First-principles data

When BAlSb$_2$ (R3m) is calculated with MACE-MPA-0 (machine-learned potential), the V/N is 23.9 Å3/atom.
We ran DFT-PBEsol on gallium sesquiselenide (P6$_1$22) and found that its V/N is 24.6 Å3/atom. Measurements on Ga2Se3 (Cc) find a volume of 24.56 Å³/atom (diffraction).
We ran r2SCAN+D3(BJ)-ATM on GaIn3PSb2As (Pm) and found that its V/N is 29.0 Å3/atom.
We ran DFT-PBE on W$_3$Mo$_3$B$_2$P$_2$ (Amm2) and found that its V/N is 13.0 Å3/atom.
When CuZnAlAs$_2$ (Pmmm) is calculated with DFT (r2SCAN), the V/N is 19.5 Å3/atom.
We ran PET-MAD-S 1.6 (machine-learned potential) on copper scandium oxide (R3m) (under an applied pressure of 1.5 GPa) and found that its V/N is 12.4 Å3/atom. In experiments on CuScO2 (P63/mmc) at ambient pressure, the volume is 12.78 Å³/atom (11 K, diffraction).
When Mg$_4$SnSiO$_8$ (P2/m) is calculated with MACE-MPA-0 (machine-learned potential), the V/N is 10.4 Å3/atom.
When SnSi3O8 (R3m) is calculated with revPBE, the V/N is 20.3 Å3/atom.
When NaMgAs (P4/nmm) is calculated with revPBE, the V/N is 24.1 Å3/atom. When NaMgAs (P4/nmm) is measured, the volume is 23.26 Å³/atom (diffraction).
When aluminium antimonide (Pm$\bar{3}$m) is calculated with DFT (LDA), the V/N is 21.2 Å3/atom. Experimentally, AlSb (F-43m) has a volume of 28.86 Å³/atom (diffraction).
We ran MACE-MPA-0 (machine-learned potential) on In$_2$Ga$_2$AlP$_5$ (R3m) and found that its V/N is 23.1 Å3/atom.
We ran DFT-PBE on Nb$_4$NiP (P4/mcc) and found that its V/N is 15.9 Å3/atom.